{"compound": "Ca2MgSe3", "space_group": "P-3m1", "system": "on the lattice of Ca2MgS3", "method": "HSE06+BSE", "refractive index at 589 nm with excitons": 2.650}
{"compound": "ScInAl2N4", "space_group": "R3m, No. 160", "system": "+1.5% biaxial strain in the (0001) plane", "method": "hybrid DFT (HSE06)", "calculated smallest direct gap [eV]": 3.706}
{"compound": "wolframite indium tantalate", "system": "+1% biaxial strain in the (001) plane", "method": "HSE12s", "volume [Å³ per atom]": 12.0, "experiment": "unstrained InTaO4 (P2/c): volume 11.98 Å³/atom (diffraction)"}
{"compound": "Cd3ZnS4", "space_group": "P-43m, No. 215", "system": "at 6 GPa", "method": "DFT (r2SCAN)", "mean lattice thermal conductivity at 300 K [W/(m K)]": 4.541, "mean lattice thermal conductivity at 300 K with a single isotope of each element [W/(m K)]": 4.664}